Simulation summary

ordered HgTe0.75Se0.25 (space group P-43m, no. 215) / LDA / formation energy per atom: -0.2 eV per atom
InGaPAs (space group R3m), -0.75% biaxial strain in the (0001) plane / MACE-MPA-0 (machine-learned potential) (remark: without LO-TO splitting) / highest Γ-point phonon frequency: 331 cm-1
Cu4In3AlO8 (space group C2/m) / vdW-DF-cx / effective mass of electrons: 0.47 m₀
C1 Cd3 Se1 (space group Pmmm, no. 47) / PBE / mean atomic volume: 22 Å³/atom
InGaN2 (space group P4/mmm) / PBEsol / cell length a: 3.165 Å / unit-cell edge length c: 4.469 Å / density: 7.882 g/cm3 / mean nearest-neighbor separation: 2.234 Å / minimum distance from N to its nearest neighbors: 2.234 Å / longest N bond length in the first coordination shell: 2.238 Å
Co1 Pd1 Si2 (space group P4mm, no. 99) / PET-OMat-S (machine-learned potential) / mean atomic volume: 13 Å³/atom
Ni1 W1 (space group P4/mmm, no. 123), under biaxial strain of +0.8% in the (001) plane / r²SCAN / lowest zone-center optical phonon frequency (negative if imaginary): 171.5 cm-1
Au1 Cl2 Na1 (space group P3m1, no. 156) / PBE (remark: doubtful) / harmonic mean of the directional hole effective masses: 0.302 m₀
ordered Hf0.4Zr0.4Ti0.2N (space group I4mm, no. 107), +1.2% [001]/[110] shear strain / LDA / mean nearest-neighbor separation: 2.176 Å / minimum distance from Zr to its nearest neighbors: 2.163 Å / longest Zr bond length in the first coordination shell: 2.307 Å
cubic LaAlO3 (space group Pm-3m), +1.5% uniaxial strain along [111] / PET-OMAD-S (machine-learned potential) / strain-induced change in total energy: 2.635 meV per atom / uniaxial stress (tension positive): 4.925 GPa
Hf2 In2 O7 (space group C2/m, no. 12), pressure: 6 GPa / PET-OMAD-S (machine-learned potential) / mean atomic volume: 12 Å³/atom
Cu1 H12 N2 O6 Sn1 (space group P-1, no. 2), under biaxial strain of -1.5% in the (100) plane / HSE06 / theoretical band gap Eg: 4.0 eV
2H-tin disulfide (space group P-3m1, no. 164) / HSE06@PBE / theoretical minimum vertical band gap: 2.595 eV; vs experiment: smallest direct gap 2.88 eV (CdI2 type, single crystal, forbidden direct transitions, optical absorption)
Mg2PdZn (space group P4/mmm), +1% uniaxial strain along [001] / LDA (remark: doubtful) / average Fermi velocity: 9.452 10⁵ m/s
O2 Rb2 Sn1 (space group P212121, no. 19), under biaxial strain of -1.5% in the (001) plane / r²SCAN / mean atomic volume: 24 Å³/atom; vs experiment: unstrained O2 Rb2 Sn1 (P212121): volume 24.10 Å³/atom (diffraction)
SrSnO3 (space group Imma), -0.75% biaxial strain in the (001) plane / PBE / cell length a: 5.735 Å / lattice constant b: 8.077 Å / unit-cell edge length c: 5.851 Å / density: 6.233 g/cm3 / mean nearest-neighbor separation: 2.161 Å / minimum distance from Sn to its nearest neighbors: 2.072 Å; vs experiment: unstrained SrSnO3 (perovskite, Pnma): density 6.434 g/cm³ (from unit-cell volume)